Simulation summary

formula, symmetry, case, functional, remark, result, experiment
ferroelectric rubidium dihydrogen orthophosphate, -, -, DFT (PBE), -, density 2.690 g/cm³; mean distance to the nearest neighbour 1.463 Å; lattice constant a 10.93 Å; lattice constant b 11.13 Å; lattice constant c 7.410 Å; shortest distance from Rb to another atom 3.016 Å, "a = 10.672, b = 10.8, c = 7.242 Å (diffraction, on the paper's own axes); RbH2PO4 (tetragonal, I-42d): density = 2.8 g/cm³ (single crystal, 298 K)"
wurtzite aluminium nitride, -, -, DFT (PBE), without LO-TO splitting, top optical phonon 708 cm-1, "AlN (F-43m): highest zone-centre phonon = 646 cm⁻¹ (film, infrared spectroscopic ellipsometry)"
Co4GeSi3, "R3, No. 146", "biaxially strained by +3% in the (0001) plane, cell otherwise fixed", PET-OMAD-S (machine-learned potential), -, "energy relative to the unstrained cell 27.40 meV/atom; mean in-plane stress, positive in tension 12.43 GPa", -
ReWTe4, P-6m2, -, optB88-vdW, -, density of states within about 0.2 eV of the Fermi level 0.581 states/eV per atom, -
Ni2Pt2CoSi4, "P3m1, No. 156", -, DFT (PBE), -, energy of formation -0.31 eV/atom, -
lonsdaleite elemental silicon, -, -, MACE-MPA-0 (machine-learned potential), -, volume 20.6 Å³/atom, "Si (Fd-3m): volume = 20.02 Å³/atom (300 K, diffraction)"
Cd2SSe, "P4/nmm, No. 129", -, HSE06 hybrid DFT, -, theoretical smallest direct gap 1.502 eV, -
Al4NiPt3, "R3, No. 146", +0.5% (0001) biaxial strain, PET-OMAD-S (machine-learned potential), -, lowest optical phonon at the zone centre (negative if imaginary) 91.31 cm⁻¹, -
Pb4CuP3, "P-6m2, No. 187", under an applied pressure of 1 GPa, revTPSS, -, density of states within about 0.2 eV of the Fermi level 0.561 states/eV per atom, -
HgMn6Li2O12, "P-3, No. 147", -, PBE+U, -, largest spin moment on one atom 3.740 μB, -
Zn3CdS3Se, "Cm, No. 8", +0.8% (001) biaxial strain, r2SCAN meta-GGA, -, static permittivity 9.0, -
CeS, Fm-3m, -, DFT (PBEsol), -, density 6.522 g/cm³; mean distance to the nearest neighbour 2.799 Å; lattice constant a 5.597 Å; mean distance from the Ce site to its 6 nearest neighbours 2.799 Å, "density = 5.88 g/cm³ (293 K), a = 5.78 Å (NaCl type)"
Pb3Si3N8, "P-6, No. 174", -, PET-OMat-S (machine-learned potential), -, shear modulus (Hill average) 51.30 GPa; Young's modulus (Hill average) 131.1 GPa; elastic constant C11 163.6 GPa; elastic constant C12 85.99 GPa; elastic constant C13 30.59 GPa; elastic constant C33 267.4 GPa, -
Sb2SSeTe, "R3m, No. 160", -, optB88-vdW, -, mean electron mass 0.31 m_e, -
WGeSi, "I4mm, No. 107", -, LAK, -, density of states within about 0.2 eV of the Fermi level 0.082 states/eV per atom, -
HgK2SiSe4, "I-4, No. 82", -, DFT (PBE), -, volume 31.3 Å³/atom, -
InSc3Y4N8, "P2/m, No. 10", uniaxial [001] strain of +2%, DFT (PBEsol), -, volume 13.1 Å³/atom, -
Al2PAs, P3m1, -, DFT (PBEsol), -, lattice constant a 3.939 Å; lattice constant c 19.30 Å; density 3.070 g/cm³; mean distance to the nearest neighbour 2.395 Å, -
Y3InN4, R-3m, "-2.4% uniaxial strain along [0001], other dimensions held", r²SCAN0, -, theoretical smallest direct gap 3.545 eV, -
PtCo5Fe6, "Pmmm, No. 47", -, rSCAN, doubtful: it includes the strain energy of another functional's geometry, energy of formation -0.19 eV/atom, -
Ge2C3, "R3m, No. 160", -2.25% (0001) biaxial strain, DFT-LDA, -, density of states within about 0.2 eV of the Fermi level 0.120 states/eV per atom, -
TaBi2SbO8, "Pmmm, No. 47", -, r2SCAN meta-GGA, -, energy relative to the Immm order -18.48 meV/atom, -
stannic fluoride, "I4/mmm, No. 139", -0.8% (001) biaxial strain, SCAN, -, mean electron mass 0.56 m_e, -
ZnCu7, "P2/m, No. 10", uniaxial [100] strain of -1%, GFN1-xTB (tight binding), -, volume 14.6 Å³/atom, -